Compound & Space group & System & lab value & Theory & Remark & Result \\
\hline
monoclinic HfZr2STe5 & #8 & biaxial ε_∥ = +0.5%, (001) plane & - & r2SCAN+D3(BJ) & - & lattice parameter a 15.10 Å; cell parameter along the b axis 3.929 Å; c lattice constant 9.556 Å; density 6.351 g/cm^3; avg. NN distance r_NN 2.770 Å; shortest Te–neighbor distance in the first coordination shell 2.865 Å \\
Li2PtBr6 & Fm-3m & - & - & r²SCAN & doubtful & harmonic mean of the directional hole effective masses 1.024 m_0 \\
orthorhombic SnCl3Br & #31 & at 2 GPa & - & MACE-MPA-0+D3(BJ) (machine-learned potential) & - & volume 28.7 Å3/atom \\
orthorhombic La3TaS7 & #63 & - & - & r²SCAN & - & volume 24.3 Å3/atom \\
gittinsite (CaZrSi2O7) & - & - & - & GW (G₀W₀@HSE06) & - & calculated bandgap 7.90 eV \\
tetragonal RuIn2 & #140 & lattice fixed to that of RuSn2 & - & PET-MAD-S 1.6 (machine-learned potential) & doubtful & C44 69.68 GPa; Poisson's ratio (Voigt–Reuss–Hill average) 0.309; longitudinal sound velocity v_l (polycrystalline) 5.224 km s⁻¹; transverse sound velocity v_t of the polycrystalline aggregate 2.746 km s⁻¹; Debye temperature from elastic wave velocities 339.7 K \\
trigonal Hf4Se7Te & #156 & biaxial ε_∥ = -4.5%, (0001) plane & - & HSE06+D3(BJ) & - & calculated bandgap 0.00 eV \\
monoclinic YScCu2Te4 & #10 & - & - & SCAN0 & - & calculated bandgap 1.64 eV \\
36H-silicon carbide & - & +1.5% axial strain in the [0001] direction & unstrained SiC (P3m1): volume = 10.33 Å³/atom (diffraction) & PBEsol & - & volume 10.5 Å3/atom \\
orthorhombic Na3LiS4 & #38 & - & - & PBEsol & - & min. optical phonon freq. at Γ (imag. as negative) -42.60 1/cm \\
trigonal Mg3Cd3Se4Te2 & #156 & - & - & LDA & - & m_e* 0.10 m_0 \\
orthorhombic AlB3N4 & #38 & - & - & LDA & doubtful & harmonic mean of the directional hole effective masses 1.119 m_0 \\
K2TiBr4I2 & C2/m & at 3 GPa & - & HSE06 & - & calculated bandgap 2.15 eV \\
rhombohedral Hf4C3 & #166 & - & - & rVV10 & - & calculated bandgap 0.00 eV \\
cubic PtCu & #198 & - & - & PBEsol & - & volume 13.6 Å3/atom \\
InAl3Sb3As & P3m1 & - & - & PBEsol & - & min. optical phonon freq. at Γ (imag. as negative) 30.08 1/cm \\
Zn2GaGe & Pmma & - & - & MS-PBEl & doubtful: it includes the strain energy of another functional's geometry & formation energy 0.10 eV atom⁻¹ \\
rhombohedral LaCsSeTe & #160 & - & - & BLYP & - & calculated smallest valence-to-conduction band gap at the same k-point 2.312 eV \\
tetragonal La3Mg4Y & #123 & - & - & HSE06 & - & volume 30.6 Å3/atom \\
hexagonal niobium diboride & - & - & - & PBEsol & - & density of states within about 0.2 eV of the Fermi energy 0.341 states/eV per atom; Fermi velocity averaged over the Fermi surface 8.244 10⁵ m/s \\
cubic Lu2Ru2O7 & #227 & - & - & PBEsol & - & density of states within about 0.4 eV of the Fermi energy 0.704 states/eV per atom; spin polarization near E_F -12.09 %; largest local magnetic moment (spin contribution) 0.292 Bohr magnetons \\
tetragonal Mn8Sn & #139 & +2% axial strain in the [001] direction & - & optB86b-vdW & - & density of states within about 0.2 eV of the Fermi energy 1.238 states/eV per atom \\
monoclinic C2I4O2Pt2 & #15 & - & - & HSE06+D3 & - & calculated bandgap 2.70 eV \\
monoclinic Bi3As5Te6 & #6 & biaxial ε_∥ = +1%, (001) plane & - & HSE06 & - & calculated bandgap 0.00 eV \\